DFT results

[vdW-DF-cx] orthorhombic VIr: magnetic moment per atom = 0.0 μB per atom
[DFT-r2SCAN] rock salt hafnium mononitride (Fm-3m, cubic): mean atomic volume = 12 Å³ per atom; vs experimental value: volume 11.53 Å³/atom (diffraction)
[DFT-HSE06] KI (Fm-3m): calculated band-gap energy = 4.9 eV; vs experimental value: band gap 6.32 eV (from Wannier series limit, n=1 and 2 lines, optical exciton series)
[LAK] chalcopyrite copper indium sulfide (I-42d, tetragonal): a = 5.614 Å, lattice parameter c = 11.332 Å; vs experimental value: a = 5.528, c = 11.08 Å (chalcopyrite, 298 K)